DFT results

With HSE06, we obtain for Ti2W3 [R-3m] a density of states within about 0.2 eV of the Fermi energy of 0.847 states/eV per atom. Calculations on LiNaMoO4 [#82] with HSE06 yield a computed E_g^dir of 6.240 eV. Calculations on Al3NP2 [#44] (5 GPa) with r2SCAN yield a computed E_g^dir of 0.543 eV. Calculations on MgCN2 [#166] ((11-20) biaxial strain, ε = +1%) with HSE12s yield a computed E_g^dir of 5.935 eV. With SevenNet-l3i5 (machine-learned potential), we obtain for Cu2Ga2O5 [#160] a B_0 of 166 GPa. Calculations on TiNb3W2Al2 [#107] with PBEsol yield a B_0 of 182 GPa. With HSE06, we obtain for AuAgCl6 [#148] ((0001) biaxial strain, ε = -1%) a computed E_g^dir of 1.592 eV. Calculations on WIr4Al5 [#123] with PBEsol yield a heat of formation of -0.70 eV per atom. With DD-r2SCANH, we obtain for BaSnO3 [R-3c] a computed E_gap of 3.71 eV. In the lab, BaSnO3 (cubic perovskite, Pm-3m) shows a band gap of 2.99 eV (single crystal, 297 K, indirect, optical transmission). With HSE06, we obtain for WPt5 [P-62m] (at 3 GPa) (remark: without LO-TO splitting) a highest phonon wavenumber at q = 0 (without LO–TO splitting) of 193 cm-1. With PET-OMat-S (machine-learned potential), we obtain for Li2AuAs [P63/mmc] (remark: without LO-TO splitting) a highest phonon wavenumber at q = 0 (without LO–TO splitting) of 410 cm-1. Calculations on Cd2STe [#166] (2 GPa) with rVV10 yield a volume of 24.3 A^3/atom. With r2SCAN, we obtain for YLuZnIn [#139] a volume of 23.6 A^3/atom. Calculations on MnAu5 [#189] with r2SCAN yield a density of states within about 0.2 eV of the Fermi energy of 0.334 states/eV per atom, a spin polarization near the Fermi level of -19.50 % and a highest spin moment of any atom of 4.436 μ_B. With PBEsol, we obtain for Y3As2 [#166] (remark: without LO-TO splitting) a highest phonon wavenumber at q = 0 (without LO–TO splitting) of 212 cm-1. Calculations on TiSn [#191] with WC (remark: doubtful: it includes the strain energy of another functional's geometry) yield a heat of formation of -0.29 eV per atom. With r2SCAN, we obtain for CaLu2Ru [#123] a ρλ figure of merit for c-axis transport of 15.04 10⁻¹⁶ Ω m². With OFR2, we obtain for SrZn2SnSi [#107] (remark: doubtful: it includes the strain energy of another functional's geometry) a heat of formation of -0.32 eV per atom. With PET-OMAD-S (machine-learned potential), we obtain for IrRu [Pmma] a volume of 13.7 A^3/atom. Calculations on Mg3Ir2ZnSi2 [P3m1] with WC yield a density of states within about 0.2 eV of the Fermi energy of 0.205 states/eV per atom. Calculations on CaAl2C2 [#164] with LDA yield a heat of formation of -0.32 eV per atom. With PET-MAD-S 1.6 (machine-learned potential), we obtain for Ge2N2O [Cmc21] (+1% uniaxial strain along [010]) a volume of 13.9 A^3/atom. Measurements on unstrained Ge2N2O (Cmc21) find a volume of 13.68 Å³/atom (diffraction). Calculations on MgY3O [Pm-3m] with LDA yield a lowest optical-branch frequency at the BZ center (negative for an imaginary mode) of 131.1 cm-1. Calculations on CoNi2Cu [#166] with EAM (force field) yield a lowest optical-branch frequency at the BZ center (negative for an imaginary mode) of 94.11 cm-1.